* HfSiGe2O8 (space group P-1), P-1 order with 50% unlike pairs: HSE average volume per atom 9.6 Å³/atom
* CO2 (space group P42/mnm), at 1.5 GPa: HSE06+D3 (remark: without LO-TO splitting) top zone-centre optical mode 2435 cm⁻¹ [experiment: CO2 (alpha-CO2 (cubic), Pa-3): highest zone-centre phonon 2344 cm⁻¹ (film, 65 K, infrared transmission spectroscopy)]